Simulation summary

At the PBEsol level, strontium lanthanum gallate [I4mm, no. 107] shows a lattice constant a of 3.840 Å, a lattice constant c of 12.48 Å, a density of 6.500 g/cm³, a mean distance to the nearest neighbour of 2.103 Å, a shortest distance from La to its first shell of neighbours of 2.360 Å and a longest distance from La to its first shell of neighbours of 2.732 Å. In experiments on SrLaGaO4 (K2NiF4 type, I4/mmm), the density is 6.388 g/cm³.
At the PBE level, Ti4MoC5 [R-3m, no. 166] (uniaxial strain ε = +1% along [0001]) shows a lattice constant a of 3.054 Å, a lattice constant c of 38.12 Å, a density of 5.623 g/cm³, a mean distance to the nearest neighbour of 2.168 Å, a shortest distance from Mo to its first shell of neighbours of 2.179 Å and a longest distance from Mo to its first shell of neighbours of 2.179 Å.
At the PBE level, Ho5Ni2Bi [I4/mcm, no. 140] shows a lattice constant a of 7.645 Å and a lattice constant c of 13.49 Å.
At the PBE level, Ga5AlAsSb5 [Cm, no. 8] shows a lattice constant a of 16.13 Å, a lattice constant b of 4.334 Å, a lattice constant c of 10.35 Å, a density of 5.055 g/cm³, a mean distance to the nearest neighbour of 2.629 Å and a β of the conventional cell of 105.9 °.
According to PBEsol, Zr6FeTe2 [P-62m, no. 189] (uniaxial strain ε = -1.5% along [1-100]) has a lattice constant a of 7.660 Å, a lattice constant c of 3.573 Å, a density of 7.773 g/cm³, a mean distance to the nearest neighbour of 2.773 Å, a shortest distance from Te to its first shell of neighbours of 2.932 Å and a longest distance from Te to its first shell of neighbours of 3.015 Å. As measured, unstrained Zr6FeTe2 (P-62m) has a = 7.752, c = 3.626 Å (single crystal, single-crystal diffraction).
According to LDA, zinc indium sulfide [Fd-3m, no. 227] (uniaxial strain ε = -0.8% along [111]) has a lattice constant a of 10.48 Å, a density of 4.882 g/cm³, a mean distance to the nearest neighbour of 2.404 Å, a shortest distance from S to its first shell of neighbours of 2.326 Å, a longest distance from S to its first shell of neighbours of 2.585 Å and a mean transverse strain of 0.222 %. As measured, ZnIn2S4 (spinel, Fd-3m) has a = 10.59 Å (prepared at 40 kbar and 670 K, quenched) and a density of 4.74 g/cm³ (prepared at 40 kbar and 670 K, quenched).
According to PBE+U, NaCoVO4 [Cmcm, no. 63] has a lattice constant a of 5.699 Å, a lattice constant b of 8.825 Å and a lattice constant c of 6.899 Å.
At the r2SCAN level, Ga2AlSb3 [C2/m, no. 12] (-1% biaxial strain parallel to (001)) shows a lattice constant a of 5.926 Å, a lattice constant b of 5.642 Å, a lattice constant c of 8.245 Å, a density of 6.433 g/cm³, a mean distance to the nearest neighbour of 2.821 Å and a shortest distance from Sb to its first shell of neighbours of 2.821 Å.
At the PBEsol level, Zn6SeS2Te3 [P31m] (+0.8% biaxial strain in the (0001) plane) shows a lattice constant a of 7.102 Å, a lattice constant c of 6.659 Å, a density of 5.242 g/cm³, a mean distance to the nearest neighbour of 2.426 Å, a shortest distance from Zn to its first shell of neighbours of 2.319 Å and a longest distance from Zn to its first shell of neighbours of 2.630 Å.
According to rev-vdW-DF2, TiMoTe4 [P-6m2, no. 187] (-3% biaxial strain parallel to (0001)) has a lattice constant a of 3.527 Å, a lattice constant c of 14.19 Å, a density of 7.106 g/cm³, a mean distance to the nearest neighbour of 2.746 Å, a shortest distance from Mo to its first shell of neighbours of 2.735 Å and a longest distance from Mo to its first shell of neighbours of 2.735 Å.
At the PBEsol level, TaRuO4 [P21/c, no. 14] (uniaxial strain ε = +3.6% along [001]) shows a lattice constant a of 4.876 Å, a lattice constant b of 4.859 Å, a lattice constant c of 5.143 Å, a density of 9.433 g/cm³, a mean distance to the nearest neighbour of 2.013 Å and a shortest distance from Ta to its first shell of neighbours of 2.016 Å.
According to PBEsol, Hf2TiSiO8 [I-4m2, no. 119] (uniaxial strain ε = -1.2% along [110]) has a lattice constant a of 6.633 Å, a lattice constant c of 6.153 Å, a density of 6.883 g/cm³, a mean distance to the nearest neighbour of 1.775 Å, a longest distance from Hf to its first shell of neighbours of 2.332 Å and a mean transverse strain of 0.446 %.